{"formula": "KLi2SbS4", "sg": "I-42m", "case": "+4.5% shear strain between [110] and [001]", "xc": "r²SCAN", "energy relative to the unstrained structure [meV/atom]": 2.457, "shear stress σs [GPa]": 0.725}
{"formula": "LaY2NC2", "sg": "P-3m1", "xc": "MACE-MPA-0 (machine-learned potential)", "elastic tensor component C44 [GPa]": 33.42, "Poisson's ratio (Voigt–Reuss–Hill average)": 0.320, "longitudinal sound velocity vl (polycrystalline) [km/s]": 5.308, "transverse elastic wave velocity in the polycrystal [km/s]": 2.731, "elastic Debye temperature θD [K]": 352.4}
{"formula": "CrIr3", "sg": "Pm-3m", "case": "+1.5% biaxial strain in the (110) plane", "xc": "GGA-PBEsol", "remark": "without LO-TO splitting", "ω_max(Γ) [cm-1]": 189}
{"formula": "B3 magnesium telluride", "case": "+2% uniaxial strain along [001]", "xc": "evGW@r2SCAN", "calculated smallest valence-to-conduction band gap at the same k-point [eV]": 4.368, "lab value": "unstrained MgTe (F-43m): band gap = 3.67 eV (2 K)"}
{"formula": "CdZn4Se2Te3", "sg": "R3m", "case": "+2% uniaxial strain along [1-100], other dimensions held", "xc": "Stillinger-Weber (force field)", "remark": "without LO-TO splitting", "ω_max(Γ) [cm-1]": 306}
{"formula": "BaPdP", "sg": "P63/mmc", "xc": "GGA-PBEsol", "compression modulus [GPa]": 76}
{"formula": "Ag4CuSi", "sg": "P4/mmm", "xc": "PET-OMat-S (machine-learned potential)", "elastic tensor component C44 [GPa]": 20.11, "Poisson's ratio (Voigt–Reuss–Hill average)": 0.398, "longitudinal sound velocity vl (polycrystalline) [km/s]": 3.672, "transverse elastic wave velocity in the polycrystal [km/s]": 1.514, "elastic Debye temperature θD [K]": 193.0}
{"formula": "Ru2AlNi", "sg": "Pmm2", "xc": "r²SCAN", "bulk resistivity at room temperature [μΩ·cm]": 18.9}
{"formula": "YSc2", "sg": "R-3m", "xc": "HISS+SOC", "near-Fermi-level density of states (DOS, window half-width ≈ 0.2 eV) [states/eV per atom]": 1.583, "avg. Fermi velocity vF [10⁵ m/s]": 2.387}
{"formula": "NaLi2BiI6", "sg": "R3", "xc": "r²SCAN", "static dielectric constant ε0": 14.2}
{"formula": "HfCoZn", "sg": "Cmcm", "xc": "GGA-PBEsol", "remark": "without LO-TO splitting", "ω_max(Γ) [cm-1]": 270}
{"formula": "Ti4PdPt3Ge4", "sg": "P-43m", "xc": "GGA-PBEsol", "remark": "without LO-TO splitting", "ω_max(Γ) [cm-1]": 289}
{"formula": "Ti3Ru", "sg": "Immm", "xc": "sX-LDA", "calculated electronic band gap [eV]": 0.00}
{"formula": "Cd3HgZn2Se6", "sg": "P1", "xc": "Stillinger-Weber (force field)", "transverse elastic wave velocity in the polycrystal [km/s]": 2.136, "elastic Debye temperature θD [K]": 239.4}
{"formula": "Bi3SbS4Br4", "sg": "P1", "xc": "HSE06+D3(BJ)", "average volume per atom [Å3/atom]": 26.2}
{"formula": "RbI (rubidium iodide)", "sg": "F-43m", "xc": "B3PW91", "calculated electronic band gap [eV]": 5.35, "lab value": "RbI (Fm-3m): band gap = 6.24 eV (from Wannier series limit, n=1 and 2 lines, optical exciton series)"}
{"formula": "NaLi2BiBr6", "sg": "R3", "xc": "GGA-PBEsol", "lowest optical phonon frequency at Γ (imaginary shown as negative) [cm-1]": 50.44, "one-third of the trace of the high-frequency dielectric tensor": 4.120, "orientationally averaged refractive index in the long-wavelength limit": 2.030, "linear birefringence (e-ray index minus o-ray index)": -0.042}
{"formula": "CaIn2SnO6", "sg": "R3", "xc": "MACE-MPA-0 (machine-learned potential)", "compression modulus [GPa]": 135}
{"formula": "Sr2TeCl2", "sg": "P-3m1", "xc": "PET-OMat-S (machine-learned potential)", "elastic tensor component C44 [GPa]": 22.12, "Poisson's ratio (Voigt–Reuss–Hill average)": 0.303, "longitudinal sound velocity vl (polycrystalline) [km/s]": 3.698, "transverse elastic wave velocity in the polycrystal [km/s]": 1.966, "elastic Debye temperature θD [K]": 204.4}
{"formula": "MgHf2Sn", "sg": "P4/mmm", "xc": "GGA-PBEsol", "average volume per atom [Å3/atom]": 20.6}
{"formula": "Cd5OSe4", "sg": "I-4m2", "xc": "SevenNet-l3i5 (machine-learned potential)", "lowest optical phonon frequency at Γ (imaginary shown as negative) [cm-1]": 32.82}
{"formula": "GaB3PAs3", "sg": "Cm", "xc": "r²SCAN", "average volume per atom [Å3/atom]": 15.2}
{"formula": "LaCaSi4", "sg": "P6/mmm", "xc": "WC", "near-Fermi-level density of states (DOS, window half-width ≈ 0.2 eV) [states/eV per atom]": 0.502}
{"formula": "RhCd2", "sg": "P4/mmm", "xc": "HSE06", "compression modulus [GPa]": 94}
{"formula": "LiFeF6", "sg": "R-3", "xc": "GGA-PBEsol", "remark": "doubtful: two programs disagree under PBEsol", "largest atomic spin magnetic moment [μB]": 2.218}
{"formula": "NaNCO", "sg": "R-3", "case": "at 4 GPa", "xc": "HSE06", "calculated electronic band gap [eV]": 6.31}
{"formula": "NaK2I3", "sg": "I4/mmm", "xc": "PET-MAD-S 1.6 (machine-learned potential)", "average volume per atom [Å3/atom]": 40.6}
{"formula": "RuPd5", "sg": "P-62m", "case": "+1.5% uniaxial strain along [11-20]", "xc": "r²SCAN", "cell parameter a [Å]": 4.744, "cell length c [Å]": 4.494, "ρ_calc [g/cm³]": 11.88, "avg. NN distance rNN [Å]": 2.703, "shortest Pd–X distance (X in the first shell) [Å]": 2.672, "maximum first-shell Pd–neighbour separation r_max [Å]": 2.802}
{"formula": "Na2TlInBr4", "sg": "P2/m", "xc": "GW (G₀W₀@r2SCAN)", "calculated smallest valence-to-conduction band gap at the same k-point [eV]": 4.348}
{"formula": "SrTiF6 (strontium hexafluorotitanate)", "sg": "Fm-3m", "xc": "HSE06", "average volume per atom [Å3/atom]": 19.8}
{"formula": "C2MgN2S2", "sg": "P21/c", "xc": "rVV10", "lowest optical phonon frequency at Γ (imaginary shown as negative) [cm-1]": -27.22}
{"formula": "AuPS2", "sg": "Pm", "xc": "rev-vdW-DF2", "ΔHf [eV atom⁻¹]": -0.16}